First-principles data

B1 GaN (+1.6% uniaxial strain along [111]) was studied in HSE06@PBE, where its theoretical smallest direct gap equals 3.187 eV. When unstrained GaN (P63mc) is measured, the band gap is 3.44 eV (direct).

cubic ordered AlSb0.25As0.75 [P-43m, no. 215] was studied in PBEsol, where its formation energy equals -0.33 eV per atom.

cubic Gd3CSb [Pm-3m, no. 221] was studied in PET-OMat-S (machine-learned potential), where its formation energy equals -0.65 eV per atom.

Within PBE, orthorhombic BC2N [P222_1, no. 17] is found to have a lowest optical phonon at the zone centre (negative if imaginary) of 687.9 cm⁻¹ and a mean electronic relative permittivity of 5.650.

Within PBEsol, tetragonal ReMoO6 [P4/mmm, no. 123] (+0.8% biaxial strain in the (001) plane) (remark: doubtful) is found to have an energy relative to the unstrained cell of 3.179 meV/atom.

Within MACE-MPA-0 (machine-learned potential), MoW6Co [P-6m2] is found to have a formation energy of 0.40 eV per atom.

trigonal Cd3BeS3Se [P3m1, no. 156] was studied in PET-MAD-S 1.6 (machine-learned potential), where its bulk modulus equals 60 GPa.

tetragonal SmTiO2S [P4/mmm, no. 123] (on the lattice of LaTiO2S) was studied in PBE, where its magnetic moment equals 1.14 μB per atom.

Within r²SCAN, orthorhombic CdGeCS [Pmm2, no. 25] is found to have a volume of 17.8 Å³ per atom.

Within LDA, HfO2 [P42/nmc] (+1.5% biaxial strain in the (001) plane) is found to have a lowest optical phonon at the zone centre (negative if imaginary) of 77.43 cm⁻¹ and a mean electronic relative permittivity of 5.181. Experimentally, unstrained HfO2 (phase not stated) has an electronic permittivity of 4 (from refractive index squared).

An isolated sheet of ordered VSe1.5Te0.5 was studied in PBEsol, where its magnetic moment equals 0.33 μB per atom.

An isolated sheet of GeBi2Se2Te2 was studied in PW91 (remark: doubtful), where its ionization energy equals 5.27 eV.

diamond-cubic Ge [Fd-3m] was studied in PET-MAD-S 1.6 (machine-learned potential), where its energy relative to the lonsdaleite structure equals -18.26 meV/atom.

cubic Ba3GeS4 [Pm-3m, no. 221] was studied in RPBE, where its formation energy equals -1.64 eV per atom.

Within PBE, Mn2Pd3Ag3 [I4mm] (-1.5% uniaxial strain along [001]) is found to have a magnetic moment of 1.10 μB per atom.

Within LDA, orthorhombic MnPtCuNi5 [Pmmm, no. 47] is found to have a density of states within about 0.2 eV of the Fermi level of 1.414 states/eV per atom, a spin polarisation near the Fermi level of -24.11 % and a largest spin moment on one atom of 3.006 μB.

trigonal Zr6C5N [P-3m1, no. 164] was studied in r²SCAN, where its formation energy equals -1.25 eV per atom.

Within r²SCAN, monoclinic NiP2 (+1.6% biaxial strain in the (100) plane) is found to have an energy relative to the unstrained cell of 9.079 meV/atom and a mean in-plane stress, positive in tension of 6.183 GPa.

Within PBE+D3(BJ), β-Si3N4 (started as P63/m) (remark: doubtful: it includes the strain energy of another functional's geometry) is found to have a formation energy of -1.21 eV per atom. Experimentally, it has a formation enthalpy of -828 kJ/mol (powder, 298.15 K, fluorine combustion calorimetry).

hexagonal Ca2H3PO6 [P-62m, no. 189] was studied in r²SCAN+D3(BJ)-ATM, where its static dielectric constant equals 11.5.

Within LDA, rhombohedral Mo2N [R-3m, no. 166] is found to have a density of states within about 0.2 eV of the Fermi level of 0.560 states/eV per atom and a mean Fermi velocity of 4.201 10⁵ m/s.

Within r²SCAN, SiGe2N4 [P21/m] is found to have a shortest distance from N to its first shell of neighbours of 1.726 Å and a longest distance from N to its first shell of neighbours of 1.853 Å.

Within PBEsol, monoclinic Mn2ZnS3 [C2/c, no. 15] (remark: not the ground state) is found to have a density of 4.806 g/cm³, a mean distance to the nearest neighbour of 2.487 Å, a lattice constant a of 6.172 Å, a lattice constant b of 10.57 Å, a lattice constant c of 6.104 Å and a β of the conventional cell of 109.7 °.

Within PBEsol, ScCu2 [I4/mmm] (at 5 GPa) (remark: without LO-TO splitting) is found to have a highest zone-center phonon of 283 cm⁻¹.

hexagonal ordered Si0.5Ge0.5 [P6_3/mmc, no. 194] was studied in PBEsol, where its volume equals 17.7 Å³ per atom.

rhombohedral Ga6AlP4As3 [R3m, no. 160] was studied in MACE-MPA-0 (machine-learned potential), where its bulk modulus equals 78 GPa.

Within r²SCAN, O3-type NaCrS2 [R-3m, no. 166] is found to have a lowest optical phonon at the zone centre (negative if imaginary) of 149.3 cm⁻¹.

rhombohedral Nd2Ti3Mn2Fe12 [R-3m, no. 166] was studied in PBE, where its volume equals 14.6 Å³ per atom.

orthorhombic TaCrN2 [Imm2, no. 44] was studied in r²SCAN, where its density of states within about 0.2 eV of the Fermi level equals 0.345 states/eV per atom, its mean Fermi velocity equals 2.422 10⁵ m/s, its spin polarisation near the Fermi level equals 87.51 % and its largest spin moment on one atom equals 1.443 μB.

rhombohedral Sc2O3 [R-3c, no. 167] was studied in LDA, where its density equals 4.096 g/cm³, its mean distance to the nearest neighbour equals 2.038 Å, its lattice constant a equals 5.265 Å, its lattice constant c equals 13.97 Å and its mean distance from the Sc site to its 6 nearest neighbours equals 2.099 Å. Experimentally, Sc2O3 (cubic, Ia-3) has a density of 3.864 g/cm³ (298 K).

Within r²SCAN, an isolated sheet of WVSSe3 (on the lattice of WMoSSe3) (remark: doubtful) is found to have a work function of 5.40 eV.

Within HSE06@PBE, tetragonal LaYAl2O6 [I-42m, no. 121] (+1% uniaxial strain along [001]) is found to have a theoretical smallest direct gap of 5.379 eV.